Simulation summary

At the MACE-MPA-0 (machine-learned potential) level, TiTa$_5$Ru$_6$ (space group P2/m, #10) ((010) in-plane biaxial strain of -1%) shows a mean atomic volume of 15.7 Å3/atom. At the PBEsol level, RbCu$_3$S$_2$ (space group C2/m, #12) shows a mean atomic volume of 18.0 Å3/atom. In experiments on unstrained SiC (R3m), the volume is 10.35 Å³/atom (diffraction). At the PBEsol level, silicon carbide (space group Imm2, #44) ((001) in-plane biaxial strain of -3%) shows a mean atomic volume of 10.5 Å3/atom. At the PET-OMat-S (machine-learned potential) level, InBN2 (space group P3m1) shows a mean atomic volume of 10.8 Å3/atom. According to vdW-DF-cx, ordered Sr$_{0.5}$Ca$_{0.5}$TaO$_3$ (space group P4/mmm, #123) has a mean atomic volume of 12.9 Å3/atom. At the LDA level, CoNiGeSi (space group P4mm, #99) ((100) in-plane biaxial strain of +3%) shows a mean atomic volume of 11.7 Å3/atom. According to SevenNet-l3i5 (machine-learned potential), ordered EuSe$_{0.5}$Te$_{0.5}$ (space group R$\bar{3}$m, #166) ((0001) in-plane biaxial strain of -0.8%) has a mean atomic volume of 32.1 Å3/atom. At the PBEsol level, YRu2P2 (space group I4/mmm) (-2% uniaxial strain along [001]) shows a mean atomic volume of 15.1 Å3/atom. According to PBE, TiNbSi$_2$ (space group Cmmm, #65) ((001) in-plane biaxial strain of -2.4%) has a mean atomic volume of 15.0 Å3/atom. Experiment gives KAuO2 (Pmmm) a volume of 15.75 Å³/atom (diffraction). According to PBE, potassium aurate (space group Cmcm, #63) has a mean atomic volume of 20.8 Å3/atom. According to LDA, PbSi$_7$C$_8$ (space group P3m1, #156) (uniaxial strain ε = -0.75% along [0001]) has a mean atomic volume of 10.9 Å3/atom. According to EAM (force field), PtPd2 (space group Cmmm) has a mean atomic volume of 14.7 Å3/atom.